DFT results

xenon (P6_3/mmc, No. 194); rev-vdW-DF2; bulk modulus 3 GPa; vs observed: bulk modulus 4.3 GPa (hcp, high-pressure phase)
Co2Pt4AuCu (P4mm); DFT-PBEsol; bulk modulus 237 GPa
BiGaSeO6 (P312, No. 149), with the lattice vectors of BiGaTeO6; DFT-r2SCAN; bulk modulus 116 GPa
Cs3K3Sb2 (R-3m); MACE-MPA-0 (machine-learned potential); bulk modulus 7 GPa
CsLi2Cl3 (P-4m2, No. 115), with the lattice vectors of CsLi2Br3; DFT-r2SCAN; bulk modulus 9 GPa
stannic oxide (C2/m, No. 12); DFT-PBEsol; bulk modulus 125 GPa; vs observed: SnO2 (rutile, P42/mnm): bulk modulus 218 GPa (K' fixed at 7)
GeGaBiSe (P3m1); BLYP+D3 (remark: doubtful: it relaxed to a cell whose proportions differ from the given one's by over 8%); bulk modulus 32 GPa
TiWCoCu (Pm); SevenNet-0 (machine-learned potential) (remark: doubtful: it relaxed to a cell whose proportions differ from the given one's by over 8%); bulk modulus 226 GPa
ordered In0.5Al0.5Te (I4/mcm, No. 140); SevenNet-l3i5 (machine-learned potential); bulk modulus 15 GPa
Pb2SnZnTe4 (Pm, No. 6); PET-OMat-S (machine-learned potential); bulk modulus 14 GPa
calcia; DFT (LDA); bulk modulus 128 GPa; vs observed: bulk modulus 110 GPa (rocksalt (B1), approximate value)
MgRhSi2 (P21/m); PET-OMat-S (machine-learned potential); bulk modulus 110 GPa
MoCoGe (Pnma, No. 62); MACE-MPA-0 (machine-learned potential); bulk modulus 214 GPa
Sn3CdS4 (Pm-3m, No. 221); DFT-PBEsol; bulk modulus 65 GPa
CaYCu2Ga (Imm2, No. 44); MACE-MPA-0 (machine-learned potential); bulk modulus 57 GPa
CaCdOS (P6_3mc, No. 186), with the lattice vectors of CaZnOS; MACE-MPA-0 (machine-learned potential); bulk modulus 109 GPa
In5N3As2 (R3m); MACE-MPA-0 (machine-learned potential); bulk modulus 75 GPa
NiAgGe2 (P2_1/m, No. 11); DFT-PBEsol; bulk modulus 106 GPa
SrAuP (I-4m2); PET-OMat-S (machine-learned potential); bulk modulus 62 GPa
Zn7S5SeTe (R3m); Stillinger-Weber (force field); bulk modulus 100 GPa
auricupride (AuCu3); SevenNet-l3i5 (machine-learned potential); bulk modulus 147 GPa; vs observed: bulk modulus 152 GPa
Zr2CuAs2 (P6_3/mmc, No. 194); DFT-HSE06; bulk modulus 131 GPa
CoNi4Cu3 (Cmmm, No. 65); PET-OMat-S (machine-learned potential); bulk modulus 180 GPa
SrAuAs (P6_3/mmc, No. 194), with the lattice vectors of SrAuP; DFT-r2SCAN; bulk modulus 89 GPa
Sr2Bi2O7 (C2/m); SevenNet-0 (machine-learned potential); bulk modulus 55 GPa
LuAgSe2 (P-421m); DFT-r2SCAN; bulk modulus 66 GPa
Ta4RuCo4Ni (P4/mmm); PET-OMat-S (machine-learned potential); bulk modulus 208 GPa
Ba2UCdO6 (Fm-3m, No. 225); DFT-r2SCAN; bulk modulus 115 GPa
Pd4Cu5 (I4/mmm, No. 139); EAM (force field); bulk modulus 145 GPa
MgTiTe2 (P6_3/mmc, No. 194); DFT-PBEsol; bulk modulus 67 GPa
Sc4RhAg3 (P4/mmm); DFT-HSE06; bulk modulus 95 GPa
TiFe2Sn (P4/mmm, No. 123); rVV10; bulk modulus 179 GPa